How well do first-principles methods describe MnAl(HPO4)2(OH)·6H2O (P-1)?

Density. In the lab it is 2.25 g/cm³ (sinkankasite, triclinic, calculated from X-ray cell) and 2.243 g/cm³ (sinkankasite, triclinic, calculated from X-ray cell). Calculations give 2.31 g/cm³ with r²SCAN+U+rVV10.

Volume. In the lab it is 8.69 Å³/atom (diffraction). Calculations give 8.45 Å³/atom with r²SCAN+U+rVV10.